Computed values

DFT-r2SCAN run on Zr2Cu [P63/mmc] finished: volume = 19.3 Å3/atom [observed: Zr2Cu (I4/mmm): volume 19.33 Å³/atom (diffraction)]
DFT-r2SCAN run on TiOsSi [Pnma, no. 62], spin-unpolarized finished: volume = 14.5 Å3/atom
DFT-PBE run on Mg2Sn [I4/mmm, no. 139] finished: volume = 23.9 Å3/atom [observed: Mg2Sn (Fm-3m): volume 25.80 Å³/atom (diffraction)]
DFT-PBE run on LaTeBr [P2_1/c, no. 14] finished: volume = 37.5 Å3/atom
DFT-r2SCAN run on Cu2GeSe3 [P31m, no. 157] finished: volume = 21.8 Å3/atom [observed: Cu2GeSe3 (Cc): volume 21.48 Å³/atom (293 K, diffraction)]
DFT-r2SCAN run on CuFeS2 [F-43m, no. 216] finished: volume = 18.1 Å3/atom [observed: CuFeS2 (I-42d): volume 18.22 Å³/atom (diffraction)]
DFT-r2SCAN run on Na2FeCrS4 [P2/m, no. 10] finished: volume = 18.1 Å3/atom
DFT-r2SCAN run on CaLaSn [P63/mmc] finished: volume = 31.2 Å3/atom